Calculated properties

We ran GGA-PBEsol on the (100) facet of Ba<sub>2</sub>PbF<sub>6</sub> (Immm) (8.6 Å thick layer) and found that its theoretical E<sub>gap</sub> is 5.1 eV.

When Al<sub>B</sub> (3-fold site) in Ti<sub>3</sub>B<sub>4</sub> (C2/m) (1 of 20 replaced) is calculated with r2SCAN+rVV10 (remark: doubtful: it includes the strain energy of another functional's geometry), the substitutional energy is 3.9 eV.

When a neutral N interstitial in Mo12IrNiAl2 (Pmm2) (32-atom cell, from the pure elements) is calculated with LDA (remark: doubtful: it includes the strain energy of another functional's geometry), the formation energy is -0.7 eV.

We ran r²SCAN on Nb2WReSe8 (Pmm2) and found that its density of states N(E) averaged over approximately E<sub>F</sub> ± 0.4 eV is 0.372 states/eV per atom, its near-E<sub>F</sub> spin polarization is -23.98 % and its maximum site-projected spin moment is 0.470 μB.

When Ba<sub>3</sub>BiO (Pm-3m) is calculated with AM05 (remark: doubtful), the density of states N(E) averaged over approximately E<sub>F</sub> ± 0.4 eV is 0.634 states/eV per atom.

We ran EAM (force field) on the (001) facet of FeCo<sub>6</sub>Ni<sub>2</sub> (Immm) (10.5 Å thick layer) and found that its surface energy is 2.0 J/m2.

When Y<sub>3</sub>CuAl<sub>3</sub>Ge<sub>2</sub> (P-62m) is calculated with PET-OMAD-S (machine-learned potential), the V/N is 19 Å³ per atom.

When neutral Cs<sub>i</sub> in Cs<sub>2</sub>SnCl<sub>4</sub>Br<sub>2</sub> (I4/mmm) (pure-element reservoirs, 36-atom supercell) is calculated with PET-OMat-S (machine-learned potential), the formation energy is -1.5 eV.

We ran optB88-vdW on neutral Va<sub>Zr</sub> in Zr<sub>2</sub>PdNiCu<sub>2</sub>Ga<sub>2</sub> (P-4m2) (supercell of 32 atoms) and found that its density of states N(E) averaged over approximately E<sub>F</sub> ± 0.4 eV is 0.497 states/eV per atom.

When Mo3RuN4 (P-6m2) is calculated with r²SCAN, the unit cell dimension a is 2.856 Å and the unit-cell parameter c is 22.55 Å.

We ran HSE06 on Mo<sub>V</sub> in Ta<sub>6</sub>VRu (I4/mmm) (1 of 4 replaced) and found that its density of states N(E) averaged over approximately E<sub>F</sub> ± 0.4 eV is 0.710 states/eV per atom.

We ran HSE06 on the (11-20) surface of NbPtGe (P-6m2) (6.5 Å film) and found that its theoretical E<sub>gap</sub> is 0.0 eV. In experiments on bulk NbPtGe (Pnma), the band gap is 0 eV (metallic, no gap).

We ran r²SCAN on a two-dimensional crystal of ZrBrCl (R3m) (4-layer-thick film) (remark: doubtful) and found that its conduction band minimum below the vacuum level is 4.0 eV.

When Al<sub>Pt</sub> (site 2 of 2) in RhPt<sub>4</sub>Cu<sub>7</sub> (P-3m1) (with 6.25% aluminum) is calculated with MS1, the density of states N(E) averaged over approximately E<sub>F</sub> ± 0.4 eV is 0.544 states/eV per atom.

We ran optB88-vdW on a neutral C interstitial in Ge6C (R3m) (42-atom cell) and found that its density of states N(E) averaged over approximately E<sub>F</sub> ± 0.4 eV is 0.087 states/eV per atom.

We ran SCAN+rVV10 on the (001) surface of Ta2MoO6 (P42/mnm) (12.8 Å film) and found that its work function is 3.9 eV.